Rb2MoOCl5 (I4mm, No. 107); DFT-HSE06; net magnetic moment μ 0.1 Bohr magnetons per atom
CrRuFe2 (P4/mmm, No. 123); DFT (LDA) (remark: doubtful); net magnetic moment μ 0.3 Bohr magnetons per atom
MnFe2Ni (P4/mmm, No. 123); DFT-PBEsol (remark: doubtful); net magnetic moment μ 0.7 Bohr magnetons per atom
Ti2V3N5 (P-6m2, No. 187); DFT (LDA); net magnetic moment μ 0.0 Bohr magnetons per atom
C4H12CuN2O6 (C2/c, No. 15); TM; net magnetic moment μ 0.0 Bohr magnetons per atom
MnCu5As (P4/mmm, No. 123); DFT-PBEsol; net magnetic moment μ 0.6 Bohr magnetons per atom
DyNbO4 (C2/c); DFT-PBEsol; net magnetic moment μ 0.8 Bohr magnetons per atom
TaTi3Co12 (Immm, No. 71), at 1.5 GPa; DFT-r2SCAN (remark: doubtful); net magnetic moment μ 0.9 Bohr magnetons per atom
Ti2Fe2Ir2SnAl (P-4m2, No. 115), -1% uniaxial strain parallel to [110]; DFT-HSE06; net magnetic moment μ 0.1 Bohr magnetons per atom
CuCoRhF6 (P312, No. 149); PBEsol+U; net magnetic moment μ 0.3 Bohr magnetons per atom
Pt2NiAgCo8 (P2/m, No. 10); DFT-PBEsol; net magnetic moment μ 1.3 Bohr magnetons per atom
Rb2CoF4 (I4/mmm, No. 139); DFT-HSE06; net magnetic moment μ 0.4 Bohr magnetons per atom
Ge8H24N6NiO4 (P-1, No. 2); DFT-HSE06; net magnetic moment μ 0.0 Bohr magnetons per atom
HfVPt2Se8 (P2/m, No. 10), antiferromagnetic order between adjacent (001) planes; HSE06+D3(BJ); net magnetic moment μ 0.0 Bohr magnetons per atom
Ni2AuZn (P4/mmm, No. 123), at 2.5 GPa; DFT-PBEsol; net magnetic moment μ 0.1 Bohr magnetons per atom
Co3Al2Se6 (R3, No. 146), parallel magnetic moments; WC; net magnetic moment μ 0.4 Bohr magnetons per atom
CrNi (P4/mmm, No. 123), in the CrPt lattice; SCAN; net magnetic moment μ 0.2 Bohr magnetons per atom
RuYF6 (R-3m); DFT-HSE06; net magnetic moment μ 0.1 Bohr magnetons per atom
MnFePb2 (P4/mmm, No. 123); WC; net magnetic moment μ 1.5 Bohr magnetons per atom
Ti3Mn5Co3Zn (P3m1, No. 156); DFT-PBEsol; net magnetic moment μ 0.2 Bohr magnetons per atom
MnAu14Sn (P4/mmm, No. 123); BEEF-vdW; net magnetic moment μ 0.3 Bohr magnetons per atom
CoPd (Pmma, No. 51), -1.5% isotropic strain within the (001) plane; vdW-DF; net magnetic moment μ 1.1 Bohr magnetons per atom [observed: unstrained CoPd (alloy, Fm-3m): saturation moment per atom 1.165 μB (magnetic induction)]
RbFeGaF6 (P312, No. 149), +3.6% shear deformation between [0001] and [1-100]; LDA+U; net magnetic moment μ 0.4 Bohr magnetons per atom
Cs2NaVClF5 (I4mm, No. 107), antiferromagnetic order between adjacent (001) planes; DFT-HSE06; net magnetic moment μ 0.0 Bohr magnetons per atom
PuGe (Pnma, No. 62), +1.5% isotropic strain within the (100) plane; HSE12; net magnetic moment μ 2.9 Bohr magnetons per atom
MnNi2Al5 (I4/mmm); WC; net magnetic moment μ 0.3 Bohr magnetons per atom
CrMnCo4Al2 (R-3m, No. 166); DFT-PBEsol; net magnetic moment μ 0.9 Bohr magnetons per atom
Ir4Fe (C2/m, No. 12), at 8 GPa; DFT-PBEsol; net magnetic moment μ 0.0 Bohr magnetons per atom
H6NiO3F3 (R3m, No. 160); DFT-r2SCAN; net magnetic moment μ 0.1 Bohr magnetons per atom
MnRuIr4 (P2/m, No. 10); TASK; net magnetic moment μ 0.4 Bohr magnetons per atom
TiTaCo4Ni2 (Pmm2, No. 25), in the TiTaCo4Pt2 lattice; DFT-r2SCAN (remark: doubtful); net magnetic moment μ 0.3 Bohr magnetons per atom
Ni2MnTaO6 (R3, No. 146); DFT-HSE06; net magnetic moment μ 0.4 Bohr magnetons per atom